beta-VO5S (space group Pnma)
functional: r²SCAN+U
ΔE to next VB (same spin): 0.00 eV

Ru2VHf (space group Fm-3m)
functional: DFT-r2SCAN
computed fundamental gap including spin–orbit effects: 0.00 eV

RhPSe (space group Pbca)
functional: DFT-r2SCAN
mean Bader charge on rhodium atoms: 0.12 e
mean Bader charge on phosphorus atoms: 0.17 e
mean Bader charge on selenium atoms: -0.30 e

Cr8MnAg3S16 (space group R3m)
functional: DFT-r2SCAN
Mn–S nearest-neighbor distance: 2.36 angstrom
Cr–S nearest-neighbor distance: 2.38 angstrom
Ag–S nearest-neighbor distance: 2.44 angstrom

UCoCsS3 (space group Cmcm)
functional: r²SCAN+rVV10
average volume of cesium atoms by Bader partitioning: 35.6 Å³
average volume of cobalt atoms by Bader partitioning: 13.4 Å³
average volume of uranium atoms by Bader partitioning: 19.3 Å³
average volume of sulfur atoms by Bader partitioning: 29.0 Å³

IrHoSi (space group Pnma)
functional: DFT-r2SCAN
atomic volume: 18 A^3/atom
observed: volume = 17.55 Å³/atom (diffraction)

C10H18Cl4CuN4 (space group P-1)
functional: r²SCAN+rVV10
number of electrons in occupied 2p states per N atom: 3.6
DOS-weighted average of E − E_VBM over occupied N 2p states: -6.56 eV
number of electrons in occupied 1s states per H atom: 0.7
DOS-weighted average of E − E_VBM over occupied H 1s states: -5.96 eV
number of electrons in occupied 3d states per Cu atom: 9.3
DOS-weighted average of E − E_VBM over occupied Cu 3d states: -1.77 eV

Al9Pd3Ca2 (space group Cmcm)
functional: DFT-r2SCAN
orbital-resolved DOS at EF for Ca 3d (eV⁻¹ per Ca atom): 0.27
orbital-resolved DOS at EF for Pd 4d (eV⁻¹ per Pd atom): 0.062
orbital-resolved DOS at EF for Al 3p (eV⁻¹ per Al atom): 0.14

Fe3PaB4O12 (space group P1)
functional: r²SCAN+U
number of electrons in occupied 3d states per Fe atom: 6.0
DOS-weighted average of E − E_VBM over occupied Fe 3d states: -4.61 eV
number of electrons in occupied 6d states per Pa atom: 1.5
DOS-weighted average of E − E_VBM over occupied Pa 6d states: -6.05 eV
number of electrons in occupied 5f states per Pa atom: 1.4
DOS-weighted average of E − E_VBM over occupied Pa 5f states: -4.22 eV

LaN (space group F-43m)
functional: DFT-r2SCAN
formation energy: -1.4 eV per atom
observed: LaN (Fm-3m): formation enthalpy = -299.4 kJ/mol (298 K)

Mo3NbTa4 (space group Pmmm)
functional: DFT-r2SCAN
zz component of the Nb electric-field-gradient tensor in its principal axis system: 0.87 ×10²¹ V/m²
electric field gradient asymmetry η at the niobium nucleus: 0.69
abs(CQ) for Nb: 6.71 MHz
maximum niobium nuclear quadrupole resonance (NQR) frequency: 1.07 MHz

Na2AgAsO4 (space group Pmn21)
functional: DFT-r2SCAN
atomic volume: 15 A^3/atom

C15H13MnNO5 (space group P-1)
functional: r²SCAN+rVV10
atomic volume: 10 A^3/atom

NO4SCl (space group P21/c)
functional: r²SCAN+rVV10
zz component of the N electric-field-gradient tensor in its principal axis system: -12.5 ×10²¹ V/m²
electric field gradient asymmetry η at the nitrogen nucleus: 0.07
abs(CQ) for N: 6.20 MHz
maximum nitrogen nuclear quadrupole resonance (NQR) frequency: 4.75 MHz
zz component of the S electric-field-gradient tensor in its principal axis system: 6.78 ×10²¹ V/m²
electric field gradient asymmetry η at the sulfur nucleus: 0.24

SnHgAg2S4 (space group I-42m)
functional: r²SCAN+rVV10
∂Eg/∂p: 17.3 meV/GPa
computed ∂Eg/∂(ln V): -1.05 eV
computed V(∂Eg^dir/∂V): -1.05 eV
bulk modulus of elasticity: 60.8 GPa

AlCuNi3Y (space group P2/m)
functional: DFT-r2SCAN
real part of the dielectric function at 633 nm: -7.9
Im(ε) at 633 nm: 17